Simulation summary

At the DFT (r2SCAN) level, potassium sodium hexafluorosilicate (P321, no. 150) shows an E_f of -3.4 eV atom⁻¹.

At the DFT (LDA) level, GaInTe2 (I4/mcm, no. 140) shows an E_f of -0.3 eV atom⁻¹.

At the DFT (r2SCAN) level, cesium perchlorate (P4/nbm, no. 125) shows an E_f of -0.7 eV atom⁻¹. Experiment gives CsClO4 (Pnma) a formation enthalpy of -443.1 kJ/mol (298.15 K, evaluated thermochemical table).

At the DFT (r2SCAN) level, CuMgMo2N2 (P63/mmc) shows an E_f of -0.5 eV atom⁻¹.

According to DFT (r2SCAN), MgCaGe2 (Pnma, no. 62) has an E_f of -0.5 eV atom⁻¹.

According to DFT (r2SCAN), Sr2SbF (P4/nmm, no. 129) has an E_f of -2.4 eV atom⁻¹.

At the DFT (r2SCAN) level, CsRbRuO4 (Pnma) shows an E_f of -1.5 eV atom⁻¹.

According to r²SCAN+rVV10, VMn2S4 (Cm, no. 8) has an E_f of -1.1 eV atom⁻¹.

According to hybrid DFT (HSE06), NbSnO3F (Pna21, no. 33) has an E_f of -2.4 eV atom⁻¹.

At the r²SCAN+U level, Nb2TiO4 (Pm, no. 6) shows an E_f of -2.7 eV atom⁻¹.

At the DFT (r2SCAN) level, Mg3LaN3 (R-3m, no. 166) shows an E_f of -1.0 eV atom⁻¹.

At the DFT (r2SCAN) level, Mn3ScSi (Pnma, no. 62) shows an E_f of -0.4 eV atom⁻¹.

At the r²SCAN+rVV10 level, ZnSnS (P21) shows an E_f of -0.6 eV atom⁻¹.

According to hybrid DFT (HSE06), OsMg2TlO6 (P-31c, no. 163) has an E_f of -1.6 eV atom⁻¹.

According to r²SCAN+U, CuNdO3 (Pbcm, no. 57) has an E_f of -2.2 eV atom⁻¹.

According to DFT (r2SCAN), Be3MgSiP4 (P63mc, no. 186) has an E_f of -0.4 eV atom⁻¹.